Simulation summary

Cu₄S₃TeTi in Cm, #8 by HSE06 → highest zone-centre vibration of the computed cell 442.5 cm⁻¹, energy of mixing from Cu4TiS4 and Cu4TiTe4 in the I-42m structure 16.58 meV/atom
Al₅Ge₃Sr₂ in P4̄m2, #115 by GAM (remark: doubtful: it relaxed to a cell whose proportions differ from the given one's by over 8%) → volume 21.4 Å³ per atom
FNPbSnSr₆ in F4̄3m, #216 by B3LYP → volume 29.6 Å³ per atom
MoRuTaW in F4̄3m, #216 by AM05 → volume 15.4 Å³ per atom
GaAl4P5 in I-4, +0.5% biaxial strain in the (110) plane by GFN1-xTB (tight binding) → volume 21.8 Å³ per atom
AuCuRhZn in Pmmm, #47 by rMS-RPBEl → volume 13.9 Å³ per atom
AgCl₆CsFrGa in F4̄3m, #216 by PBEsol → energy of formation -1.40 eV per atom
ordered Sn₀.₁Ge₀.₃Si₀.₆ in R3m, #160 by PBEsol → volume 22.1 Å³ per atom
ordered Cd₀.₂Zn₀.₈S₀.₄Te₀.₆ in R3m, #160 by OFR2 (remark: doubtful: it includes the strain energy of another functional's geometry) → energy of formation -0.58 eV per atom
Hf2ZrS4Te2 in P3m1 by rVV10 → bulk modulus 34 GPa
SC16 gallium arsenide in Pa3̄, #205, +1.5% equibiaxial strain in (111) by HISS → volume 21.2 Å³ per atom [expt.: unstrained GaAs (F-43m): volume 22.59 Å³/atom (diffraction)]
Pb3Sn2Se2Te3 in Imm2 by r2SCAN → lowest optical phonon at the zone centre (negative if imaginary) -83.94 cm⁻¹
Sb4SSeTe4 in Cm by HSE06+D3(BJ) → calculated band gap 0.75 eV
Cd2Mg4S3Se3 in P3m1 by PET-MAD-S 1.6 (machine-learned potential) → volume 25.3 Å³ per atom
Ni3Ag in Pm-3m by WC → net moment 0.38 μB per atom
AlPt₂Sr in R3̄m, #166 by r2SCAN → calculated band gap 0.00 eV
Br₃Cs₂FH₂ in Fmm2, #42, with the lattice vectors of Cs₂H₂FCl₃ by GW (G0W0@r2SCAN) → calculated smallest direct gap 6.685 eV
La₃LuS₄ in Cmmm, #65 by r2SCAN → resistivity at 300 K 27.5 μΩ cm
ordered BeS₀.₅Se₀.₅ in P4̄m2, #115, pressurized to 4 GPa by LDA → volume 14.5 Å³ per atom
germanium diselenide (GeSe₂) in Pbcn, #60 by r2SCAN → density of states within about 0.4 eV of the Fermi level 0.113 states/eV per atom, highest zone-centre vibration of the computed cell 245.0 cm⁻¹
thortveitite-type Sc2Ge2O7 in C2/m by r2SCAN → volume 12.5 Å³ per atom
PdY₃Zn₂ in P4/mmm, #123 by AM05 → energy of formation -0.52 eV per atom
BaNb2O6 in C2/m, -1.6% uniaxial strain along [001] by PBEsol → volume 15.3 Å³ per atom [expt.: unstrained BaNb2O6 (P21/c): volume 13.86 Å³/atom (diffraction)]
V2MoO8 in Cmm2, -1.5% uniaxial strain along [010] by MACE-MPA-0 (machine-learned potential) → volume 14.2 Å³ per atom [expt.: unstrained V2MoO8 (Cmm2): volume 13.18 Å³/atom (diffraction)]